Simulation summary

- ZrW₂N₃ (No. 71): PBEsol average volume per atom 11 Å^3/atom
- InAu₃O₂ (No. 166): SevenNet-0 (machine-learned potential) (remark: doubtful: it relaxed to a cell whose proportions differ from the given one's by over 8%) average volume per atom 21 Å^3/atom
- MoN (P63/mmc), +2% biaxial strain in the (0001) plane: PBEsol average volume per atom 10 Å^3/atom; vs expt.: unstrained MoN (P63mc): volume = 10.01 Å³/atom (diffraction)
- Ba₂BiTaO₆ (No. 123): r²SCAN average volume per atom 16 Å^3/atom